crystal, symmetry, case, functional, volume [Å³ per atom], lab value
GeBrF3, Cmc21, at 3 GPa, DFT (LDA), 15.6, -
Fe7Co, Fm-3m, -, DFT-r2SCAN, 11.9, -
Sn3Te4, R-3m, -0.75% biaxial strain in the (0001) plane, r2SCAN+rVV10, 32.7, -
MgScAl6, P4/mmm, -1% biaxial strain in the (001) plane, PET-OMAD-S (machine-learned potential), 17.0, -
LaGa2, Fd-3m, -, DFT-PBEsol, 20.9, "LaGa2 (P6/mmm): volume 23.72 Å³/atom (293 K, diffraction)"
Sc8ZrN6, R-3, at 1.5 GPa, DFT-PBEsol, 13.7, -
RuCo3Ag, R3m, at 4 GPa, PET-OMat-S (machine-learned potential), 12.7, -
Sr4ZnO5, I4/m, -, rigid-ion Morse (force field), 15.5, -
Ta7Fe, I4/mmm, -, DFT-r2SCAN, 17.0, -
Sr3Ge2O7, I4/mmm, +3% uniaxial strain along [110], MACE-MPA-0 (machine-learned potential), 12.8, -
Hg3Zn4Te7, R3m, -, MACE-MPA-0 (machine-learned potential), 32.8, -
cubic ZrPt3, -, -, DFT (LDA), 15.8, volume 15.88 Å³/atom (diffraction)
RhIn3, P42/mnm, -, DFT-PBEsol, 21.7, -
MgZrAu, P-62m, -, DFT-PBEsol, 19.5, -
Mg2TaN3, C2/c, -1.5% uniaxial strain along [010], DFT-PBEsol, 12.1, -
TiCo2IrSi5, P3m1, +0.5% biaxial strain in the (0001) plane, SevenNet-0 (machine-learned potential), 14.2, -